Computed values

We ran PBEsol on cubic ordered Ba<sub>0.5</sub>Sr<sub>0.5</sub>Hf<sub>0.5</sub>Ti<sub>0.5</sub>O<sub>3</sub> (F-43m, No. 216) (at 15 GPa) and found that its volume is 12.3 Å³ per atom.
We ran PBEsol on PbGe5 (P21) (+2% biaxial strain in the (001) plane) and found that its volume is 23.1 Å³ per atom.
When hexagonal Ag<sub>3</sub>Cu<sub>2</sub>In (P-6m2, No. 187) (+1.5% biaxial strain in the (0001) plane) is calculated with PW91, the volume is 17.1 Å³ per atom.
When B2 LuAu is calculated with MACE-MPA-0 (machine-learned potential), the volume is 22.0 Å³ per atom. As measured, LuAu (Pm-3m) has a volume of 21.35 Å³/atom (diffraction).